SnGeSi10 (Cm), under biaxial strain of -3% in the (100) plane / DFT (PBE) / V/N 20.7 Å^3/atom
ordered GaAs0.6Sb0.4 (Cm), under biaxial strain of -2.25% in the (001) plane / PET-OMAD-S (machine-learned potential) / V/N 24.2 Å^3/atom
Ge3SnO8 (C2/m) / DFT (PBEsol) / V/N 10.1 Å^3/atom
CuNaO (I4/mmm), under biaxial strain of +1% in the (001) plane / DFT (PBEsol) / V/N 15.2 Å^3/atom [experimental value: unstrained CuNaO (I4/mmm): volume = 15.27 Å³/atom (diffraction)]